crystal, space group, system, functional, remark, result, expt.
HfWTe₈, P422, under biaxial strain of -1.5% in the (001) plane, GGA-PBE, -, unit-cell edge length a 6.507 Å; c-axis length 7.036 Å; ρ_calc 7.711 g/cm3; average nearest-neighbor distance 2.863 Å; distance from tungsten to the closest atom in its first coordination shell 2.853 Å; maximum first-shell bond length around tungsten 2.853 Å, -
Cd₂HgZnS₄, P3m1, under biaxial strain of +1.6% in the (0001) plane, r²SCAN, -, orientationally averaged effective hole mass (harmonic average) 0.335 m_e; energy relative to the unstrained structure 3.366 meV/atom; mean in-plane normal stress in the tension-positive convention 1.493 GPa, -
cadmium sulfide, P6₃/mmc, under biaxial strain of +3% in the (112̄0) plane, PET-OMat-S (machine-learned potential), -, energy relative to the unstrained structure 11.21 meV/atom; mean in-plane normal stress in the tension-positive convention 2.728 GPa, -
FeZn₅Te₆, P3m1, -, PET-OMat-S (machine-learned potential), -, G_VRH 18.33 GPa; E_VRH 47.96 GPa; C11 67.40 GPa; C12 32.43 GPa; C13 22.57 GPa; C33 85.41 GPa, -
PbZnSeTe, R3m, -, HSE06@PBE, -, calculated band gap E_g 1.02 eV, -
PtMo3Te8, Pmm2, -, rVV10, -, "ρ_calc 7.739 g/cm3; average nearest-neighbor distance 2.768 Å; unit-cell edge length a 3.611 Å; lattice parameter b 14.13 Å; c-axis length 6.324 Å; ⟨d_NN⟩ (Pt site, 6-fold coordination) 2.812 Å", -
HfTaTi₆Si₈, Pmm2, -, SevenNet-l3i5 (machine-learned potential), -, minimum optical phonon frequency ω_min at the Γ point (imaginary modes negative) -63.52 1/cm, -
spinel cadmium chromium sulfide, Fd3̄m, -, PET-OMat-S (machine-learned potential), -, average volume per atom 19.6 Å^3/atom, volume 19.05 Å³/atom (diffraction)
monoclinic barium bismuthate, C2/m, +1% uniaxial strain parallel to [010], r²SCAN, -, average volume per atom 16.6 Å^3/atom, unstrained BaBiO3 (C2/m): volume 16.51 Å³/atom (diffraction)
Al2AsSb, P3m1, +1% uniaxial strain along [1-100], LDA, -, average transverse strain -0.249 %, -
BaCaMn2Bi4, P4mm, -, SevenNet-l3i5 (machine-learned potential), not the ground state; without LO-TO splitting, highest-frequency Γ mode without LO–TO splitting 128 1/cm, -
InGa₂AlAs₄, R3m, -2% uniaxial strain parallel to [0001], PBE+D4, -, energy relative to the unstrained structure 3.584 meV/atom; uniaxial normal stress (compression negative) -2.348 GPa, -
ordered CoGe₀.₅Si₀.₅, P2₁/c, -, MACE-MPA-0 (machine-learned potential), -, formation energy per atom -0.38 eV/atom, -
scandium niobate, P4̄m2, -, revTPSS, doubtful: it includes the strain energy of another functional's geometry, formation energy per atom -2.84 eV/atom, -
FeCo₂NiB₂, Cm, "+2% biaxial strain in (001), no Poisson relaxation", PET-OMat-S (machine-learned potential), -, energy relative to the unstrained structure 11.77 meV/atom; mean in-plane normal stress in the tension-positive convention 10.15 GPa, -
MgAu₂SnSe₄, C2/m, -, GGA-PBEsol, -, N(E) within ~0.2 eV of E_F 0.358 states/eV per atom, -
TiCrN₂, P4/mmm, "+2.4% biaxial strain in (110), no Poisson relaxation", GGA-PBEsol, doubtful, energy relative to the unstrained structure 21.00 meV/atom, -
PbSrTi₂O₆, P4/mmm, -, PW91, -, calculated band gap E_g 1.89 eV, Pb0.5Sr0.5TiO3 (alloy): optical gap 3.55 eV (film)
mercury selenide, P6₃/mmc, -, PBE+D3(BJ), -, average volume per atom 23.7 Å^3/atom, HgSe (F-43m): volume 28.15 Å³/atom (diffraction)
gamma′-Fe₄C, Pm3̄m, under biaxial strain of +3% in the (001) plane, LDA, -, N(E_F) 1.173 states/eV per atom; spin polarization ratio near the Fermi energy -70.72 %; highest spin moment of any atom 3.046 μB, -
NbAs, I41md, "+2% biaxial strain in the (001) plane, other dimensions held", GGA-PBEsol, -, energy relative to the unstrained structure 17.85 meV/atom; mean in-plane normal stress in the tension-positive convention 8.179 GPa, -
WReO₆, P4/mmm, under biaxial strain of -0.75% in the (001) plane, GGA-PBEsol, -, calculated band gap E_g 0.00 eV, -
B2 LuIr, -, under biaxial strain of +1% in the (001) plane, r²SCAN, -, energy relative to the unstrained structure 3.071 meV/atom; mean in-plane normal stress in the tension-positive convention 2.893 GPa, -
RuCoPtSi₆, Imm2, -, PET-MAD-S 1.6 (machine-learned potential), doubtful: it relaxed to a cell whose proportions differ from the given one's by over 8%, average volume per atom 14.4 Å^3/atom, -